DFT results

SrLaInO4 [I4mm] was studied in r²SCAN, where its effective mass of electrons equals 0.73 mₑ.

Within SCAN, hexagonal diamond elemental silicon [P6₃/mmc] (+2.4% [1-100] uniaxial strain) (remark: without LO-TO splitting) is found to have a maximum zone-center phonon frequency (no LO-TO splitting) of 521 1/cm. Experiment gives unstrained Si (4-layer polytype, P63/mmc) a highest zone-centre phonon of 516 cm⁻¹ (powder, Raman at room temperature).

Within MACE-MPA-0 (machine-learned potential), GeTi₅C₅Sn [Cm] is found to have a formation energy per atom of -0.25 eV atom⁻¹.

Within r²SCAN, PbSi₂CGe₂ [P3m1] (constrained to the HfSi₂CGe₂ lattice) is found to have a theoretical band-gap energy of 0.00 eV.

2H-MoTe2 [P63/mmc] (+1% biaxial strain in the (0001) plane) was studied in rev-vdW-DF2 (remark: without LO-TO splitting), where its maximum zone-center phonon frequency (no LO-TO splitting) equals 283 1/cm. Measurements on unstrained MoTe2 (P63/mmc) find a highest zone-centre phonon of 290 cm⁻¹ (micro-Raman).

TiMoN₂ [P-6m2] (under biaxial strain of +1% in the (0001) plane) was studied in GGA-PBE, where its mean density of states in a window of roughly ±0.2 eV centred on E_F equals 0.363 states/eV per atom and its average electron speed at the Fermi level equals 2.029 10⁵ m/s.

A two-dimensional (2D) nanosheet of MoSSe was studied in HSE06@PBE (remark: doubtful), where its ionization potential equals 6.15 eV.

TiO2 [Fd-3m] (-1.5% biaxial strain in the (001) plane) was studied in GGA-PBE, where its volume per atom equals 24.5 Å³/atom. Experiment gives unstrained TiO2 (P42/mnm) a volume of 10.41 Å³/atom (diffraction).

HfSnO₄ [Pmmn] was studied in B3LYP, where its theoretical band-gap energy equals 3.83 eV.

Within rev-vdW-DF2, GeMo₂SnTe₆ [R3] is found to have a formation energy per atom of 0.05 eV atom⁻¹.

Within GGA-PBEsol, rock-salt TiN [Fm-3m] (+2% uniaxial strain along [001]) is found to have a theoretical band-gap energy of 0.00 eV. As measured, unstrained TiN (rock-salt (B1), Fm-3m) has a band gap of 0 eV (a metal, no gap).

Within GGA-PBE, a two-dimensional (2D) nanosheet of W₂ReS₅Se is found to have an average nearest-neighbor distance of 2.420 Å, a thickness between the outermost atoms of 3.291 Å, a unit-cell parameter a of 3.264 Å, a lattice parameter b of 16.58 Å and a Re-site bond length averaged over the 6 nearest neighbours of 2.427 Å.

w-boron nitride (at a pressure of 8 GPa) was studied in GFN1-xTB (tight binding), where its volume per atom equals 5.8 Å³/atom. In experiments on BN (F-43m) at ambient pressure, the volume is 5.91 Å³/atom (diffraction).

Within PBE+D3(BJ), In4Se3S [P3m1] is found to have a volume per atom of 28.5 Å³/atom.

Within GGA-PBEsol, L12 PtNi3 [Pm-3m] is found to have a calculated density of 13.21 g/cm³, an average nearest-neighbor distance of 2.545 Å, a unit-cell parameter a of 3.600 Å and a Ni-site bond length averaged over the 12 nearest neighbours of 2.545 Å. Experiment gives it a = 3.646 Å (295 K).

Cs₃CuF₅ [P4/mbm] was studied in r²SCAN, where its largest atomic spin magnetic moment equals 0.707 μB.